DFT results

Ni-Sn compound Ni3Sn4 [C2/m], uniaxial strain ε = +0.5% along [010]; DFT (LDA); DOS within ~0.2 eV of E_F 0.457 states/eV per atom
PbSi3C3Sn [P3m1], on the lattice of GeSi3C3Sn; r²SCAN+rVV10; DOS within ~0.2 eV of E_F 0.371 states/eV per atom
hcp Rh [P63/mmc]; DFT-PBE; DOS within ~0.2 eV of E_F 1.736 states/eV per atom
indium aluminum nitride In3Al5N8 [Pm]; SevenNet-0 (machine-learned potential); volume 12.6 Å^3/atom
Y3In5N8 [Cmm2], +2.4% biaxial strain in the (001) plane; DFT-PBE (remark: doubtful); m_h* (harmonic average over directions) 0.536 m₀
CuBiS2 [P3m1], at 6 GPa; DFT-PBE; volume 21.9 Å^3/atom [observed: CuBiS2 (Pnma) at ambient pressure: volume = 21.81 Å³/atom (diffraction)]
copper nickel tungsten oxide CuNiWO4 [Cmcm]; DFT-r2SCAN; net spin moment 0.00 Bohr magnetons per atom
TaCo2 [Fd-3m]; DFT-r2SCAN; net spin moment 1.04 Bohr magnetons per atom
lithium gold oxide Li3AuO [Pm-3m]; PW91; computed E_g^dir 1.059 eV
Sc2C2IBr, sheet; DFT-PBE (remark: doubtful); workfunction 4.81 eV
KLaNbRuO6 [F-43m], +3% uniaxial strain along [111], other dimensions held; DFT-r2SCAN (remark: doubtful); DOS within ~0.2 eV of E_F 0.278 states/eV per atom; spin polarization near the Fermi level -99.59 %; largest local magnetic moment (spin contribution) 0.807 μ_B
carbon (C) [Fd-3m], ε_biax = -2% in the (001) plane; MACE-MPA-0 (machine-learned potential); energy difference ΔE with respect to the unstrained lattice 12.56 meV per atom; average in-plane stress (σ_xx + σ_yy)/2 (tensile > 0) -18.36 GPa